Computed values

W2IrRu in I4/mmm
functional: hybrid DFT (HSE06)
remark: without LO-TO splitting
ω_max(Γ): 221 1/cm

trigonal Pt2Cd3 in P-3m1
functional: hybrid DFT (HSE06)
remark: without LO-TO splitting
ω_max(Γ): 174 1/cm

monoclinic LaInSeS in Pm, constrained to the LaAlSeS lattice
functional: hybrid DFT (HSE06)
remark: without LO-TO splitting
ω_max(Γ): 233 1/cm

triclinic Cs2Hg3Zr2S8 in P-1
functional: hybrid DFT (HSE06)
remark: without LO-TO splitting
ω_max(Γ): 388 1/cm

monoclinic HfZrS3Te in Cm, (100) biaxial strain, ε_∥ = +1.5%, ε_⊥ = 0
functional: rVV10
remark: without LO-TO splitting
ω_max(Γ): 291 1/cm

monoclinic CdZn3Se2Te2 in Cm
functional: PET-MAD-S 1.6+D3(BJ) (machine-learned potential)
remark: without LO-TO splitting
ω_max(Γ): 213 1/cm

B3 zinc monoxide
functional: DFT-PBEsol
remark: without LO-TO splitting
ω_max(Γ): 386 1/cm
measured: ZnO (P63mc): highest zone-centre phonon 551.7 cm⁻¹ (single crystal, 10 K, inelastic neutron scattering)

TiMnCoSn in F-43m, +3% biaxial strain in the (001) plane, other dimensions held
functional: HISS
remark: without LO-TO splitting
ω_max(Γ): 287 1/cm

CoPt3 in Pm-3m, +1.2% shear strain between [110] and [001]
functional: DFT (r2SCAN)
remark: without LO-TO splitting
ω_max(Γ): 200 1/cm

tetragonal ordered ZnS0.5Se0.5 in P-4m2, under biaxial strain of +2.4% in the (001) plane
functional: DFT (r2SCAN)
remark: without LO-TO splitting
ω_max(Γ): 305 1/cm

Ti4WPd3 in P4/mmm
functional: DFT-PBEsol
remark: without LO-TO splitting
ω_max(Γ): 303 1/cm

Nb2V3Fe in R-3m
functional: hybrid DFT (HSE06)
remark: without LO-TO splitting
ω_max(Γ): 426 1/cm

monoclinic Ge2BiGaSe5 in Cm, constrained to the Ge2BiSbSe5 lattice
functional: DFT (r2SCAN)
remark: without LO-TO splitting
ω_max(Γ): 242 1/cm

rhombohedral PbLa2SnO6 in R3
functional: MACE-MPA-0 (machine-learned potential)
remark: without LO-TO splitting
ω_max(Γ): 525 1/cm

orthorhombic Cu3TaS2Te2 in Cmm2, +1.5% strain applied along the [010] axis
functional: DFT (r2SCAN)
remark: without LO-TO splitting
ω_max(Γ): 409 1/cm

tetragonal Zr4PdHg in P4/mmm
functional: DFT (LDA)
remark: without LO-TO splitting
ω_max(Γ): 226 1/cm

tetragonal Sc2HfMn in P4/mmm
functional: DFT (r2SCAN)
remark: doubtful: it relaxed to a cell whose proportions differ from the given one's by over 8%; without LO-TO splitting
ω_max(Γ): 199 1/cm

trigonal ordered MgS0.5Te0.5 in P3m1, -3% strain applied along the [0001] axis
functional: DFT (r2SCAN)
remark: without LO-TO splitting
ω_max(Γ): 378 1/cm

monoclinic CdZn2SSe2 in Cm
functional: DFT-PBEsol
remark: without LO-TO splitting
ω_max(Γ): 301 1/cm

rhombohedral elemental phosphorus in R-3m, under an applied pressure of 2 GPa
functional: PBEsol+D3(BJ)
remark: without LO-TO splitting
ω_max(Γ): 555 1/cm
measured: P (orthorhombic A17 black phosphorus, Cmce) at ambient pressure: highest zone-centre phonon 467 cm⁻¹ (Raman)

rhombohedral ordered CaS0.5Se0.5 in R-3m, (0001) biaxial strain, ε_∥ = +1.5%, ε_⊥ = 0
functional: DFT-PBEsol
remark: without LO-TO splitting
ω_max(Γ): 256 1/cm

tetragonal platinous sulfide in P42/m
functional: DFT-PBEsol
remark: without LO-TO splitting
ω_max(Γ): 447 1/cm

cubic V3PtN in Pm-3m
functional: hybrid DFT (HSE06)
remark: without LO-TO splitting
ω_max(Γ): 740 1/cm

orthorhombic Ni3S in Cmcm
functional: DFT (r2SCAN)
remark: without LO-TO splitting
ω_max(Γ): 431 1/cm

tetragonal TiSi4C5 in I-4
functional: PET-MAD-S 1.6 (machine-learned potential)
remark: without LO-TO splitting
ω_max(Γ): 840 1/cm

rhombohedral Pb4CdSTe4 in R-3m, uniaxially strained by +3% along [1-100], zero transverse strain
functional: DFT (r2SCAN)
remark: without LO-TO splitting
ω_max(Γ): 183 1/cm

trigonal InCdGaF6 in P312, under biaxial strain of +2.4% in the (0001) plane
functional: DFT (r2SCAN)
remark: without LO-TO splitting
ω_max(Γ): 497 1/cm

trigonal GaBAs2 in P3m1, under biaxial strain of +2.4% in the (0001) plane
functional: DFT (r2SCAN)
remark: without LO-TO splitting
ω_max(Γ): 630 1/cm

HfZnNiAl in F-43m
functional: SevenNet-l3i5 (machine-learned potential)
remark: without LO-TO splitting
ω_max(Γ): 251 1/cm

monoclinic SbNS2F6 in C2/m
functional: rVV10
remark: without LO-TO splitting
ω_max(Γ): 1471 1/cm

hexagonal TiAuAl in P-6m2
functional: rev-vdW-DF2
remark: without LO-TO splitting
ω_max(Γ): 340 1/cm

tetragonal LaIrGa3 in I4mm
functional: hybrid DFT (HSE06)
remark: without LO-TO splitting
ω_max(Γ): 230 1/cm